Computed values

At the LC-ωPBE level, a bismuth-for-germanium substitution in wurtz-stannite Ag2CdGeS4 (1 in 4) shows a calculated width of the largest electronic gap close to EF of 2.462 eV and a calculated highest occupied to lowest unoccupied eigenvalue gap of 0.000 eV. Experiment gives undoped Ag2CdGeS4 (Pna21) a band gap of 2.32 eV (UV/vis/NIR diffuse reflectance). According to HSE12, ordered ZnS0.875Se0.125 (P-4m2) has a calculated width of the largest electronic gap close to EF of 3.466 eV and a calculated highest occupied to lowest unoccupied eigenvalue gap of 3.466 eV. According to r2SCAN, a silicon-for-gallium substitution (site 3 of 4) in ordered In0.375Ga0.625P (Fmm2) (10% Si) has a calculated width of the largest electronic gap close to EF of 1.353 eV and a calculated highest occupied to lowest unoccupied eigenvalue gap of 0.000 eV. At the HSE06 level, a neutral hydrogen interstitial in KLuO2 (P6_3/mmc) (32-atom cell) shows a calculated width of the largest electronic gap close to EF of 3.896 eV, a calculated highest occupied to lowest unoccupied eigenvalue gap of 0.684 eV, a total spin magnetic moment of the cell of 1 μB and a highest spin moment of any atom of 0.097 μB. At the r²SCANh level, a neutral oxygen vacancy defect in LaPbSbO6 (P312) (27-atom cell) shows a calculated width of the largest electronic gap close to EF of 2.798 eV and a calculated highest occupied to lowest unoccupied eigenvalue gap of 2.798 eV. At the rev-vdW-DF2 level, a germanium-for-phosphorus substitution (site 2 of 3) in GaAl5P6 (P31m) (1 in 18) shows a calculated width of the largest electronic gap close to EF of 1.357 eV and a calculated highest occupied to lowest unoccupied eigenvalue gap of 0.000 eV. According to PBE0, ordered Cd0.25Zn0.75O (R-3m) has a calculated width of the largest electronic gap close to EF of 2.646 eV and a calculated highest occupied to lowest unoccupied eigenvalue gap of 2.646 eV. Experiment gives Cd0.25Zn0.75O (alloy, P63mc) a band gap of 2.46 eV (film, near-band-edge luminescence). At the PBEsol+U level, α-BiFeO3 shows a calculated width of the largest electronic gap close to EF of 2.168 eV and a calculated highest occupied to lowest unoccupied eigenvalue gap of 2.168 eV. According to vdW-DF-cx, a lithium-for-indium substitution in rhombohedral In2O3 (25% Li) has a calculated width of the largest electronic gap close to EF of 2.010 eV and a calculated highest occupied to lowest unoccupied eigenvalue gap of 0.000 eV. In experiments on undoped In2O3 (rhombohedral (corundum-type), from the matched diffraction card and hexagonal indexing, R-3c), the optical gap is 3.08 eV (powder, UV-visible absorption). According to AK13, an indium-for-zinc substitution (site 2 of 8) in Zn8S3Se4Te (P3m1) (1 in 24) has a calculated width of the largest electronic gap close to EF of 1.195 eV and a calculated highest occupied to lowest unoccupied eigenvalue gap of 0.000 eV. At the HSE06 level, B substituting for Ga in chalcopyrite AgGaS2 (I-42d) (25% B) shows a calculated width of the largest electronic gap close to EF of 2.527 eV and a calculated highest occupied to lowest unoccupied eigenvalue gap of 2.527 eV. In experiments on undoped AgGaS2 (chalcopyrite, I-42d), the band gap is 2.64 eV. According to DD-RSH-CAM, PNF2 (Cmc21) has a calculated width of the largest electronic gap close to EF of 10.77 eV and a calculated highest occupied to lowest unoccupied eigenvalue gap of 10.77 eV. According to r²SCAN+D3(BJ), an arsenic-for-oxygen substitution (6-fold site) in tetragonal SrTiO3 (I4/mcm) (1 in 24) has a calculated width of the largest electronic gap close to EF of 0.672 eV and a calculated highest occupied to lowest unoccupied eigenvalue gap of 0.000 eV. When undoped SrTiO3 (perovskite, I4/mcm) is measured, the band gap is 3.22 eV (single crystal, 8 K, photoluminescence). According to RS-DDH, a germanium-for-phosphorus substitution in KZnP (P6_3/mmc) (1 in 8) (remark: doubtful) has a calculated width of the largest electronic gap close to EF of 0.909 eV, a total spin magnetic moment of the cell of 0.000 μB and a highest spin moment of any atom of 0.000 μB. At the HSE06 level, a neutral selenium vacancy defect (site 3 of 3) in Zn6SSe5 (Pmm2) (24-atom cell) shows a calculated width of the largest electronic gap close to EF of 1.792 eV and a calculated highest occupied to lowest unoccupied eigenvalue gap of 1.792 eV. According to r²SCAN50, ordered AlSb0.75P0.25 (P-43m) has a calculated width of the largest electronic gap close to EF of 3.420 eV and a calculated highest occupied to lowest unoccupied eigenvalue gap of 3.420 eV. According to GW (G₀W₀@r²SCAN), a phosphorus-for-nitrogen substitution in RuCd2C6N6 (P-31m) (1 in 18) has a calculated width of the largest electronic gap close to EF of 3.804 eV and a calculated highest occupied to lowest unoccupied eigenvalue gap of 3.804 eV. At the PBEsol level, a silicon-for-phosphorus substitution (site 7 of 7) in In4Ga3P7 (R3m) (1 in 21) (remark: doubtful: it relaxed to a cell whose proportions differ from the given one's by over 8%) shows a calculated width of the largest electronic gap close to EF of 0.263 eV and a calculated highest occupied to lowest unoccupied eigenvalue gap of 0.000 eV. At the HSE06 level, a neutral sulfur vacancy defect (site 2 of 4) in LiMoS2 (P-1) (32-atom cell) shows a calculated width of the largest electronic gap close to EF of 0.969 eV and a calculated highest occupied to lowest unoccupied eigenvalue gap of 0.969 eV. At the r2SCAN level, Ga4BAs5 (R3m) shows a calculated width of the largest electronic gap close to EF of 0.213 eV and a calculated highest occupied to lowest unoccupied eigenvalue gap of 0.213 eV. According to r2SCAN, a neutral K vacancy (site 1 of 2) in KSe (P-62m) (36-atom cell) (remark: doubtful: the moment doesn't fit the electron count, so bands are partly filled on this k-mesh) has a calculated width of the largest electronic gap close to EF of 1.017 eV and a calculated highest occupied to lowest unoccupied eigenvalue gap of 0.000 eV. At the HSE06 level, B3Si (Imma) shows a calculated width of the largest electronic gap close to EF of 2.153 eV and a calculated highest occupied to lowest unoccupied eigenvalue gap of 2.153 eV. Experimentally, it has a band gap of 2.0 eV (diffuse reflectance). According to HSE06, a sulfur-for-phosphorus substitution (site 2 of 2) in Al6P2As3Sb (Pm) (1 in 8) has a calculated width of the largest electronic gap close to EF of 1.132 eV and a calculated highest occupied to lowest unoccupied eigenvalue gap of 0.000 eV. According to HSE06, ordered Mg0.25Zn0.75O (Cc) has a calculated width of the largest electronic gap close to EF of 3.114 eV and a calculated highest occupied to lowest unoccupied eigenvalue gap of 3.114 eV. Experiment gives Mg0.25Zn0.75O (alloy, P63mc) a band gap of 3.83 eV (film, optical absorption).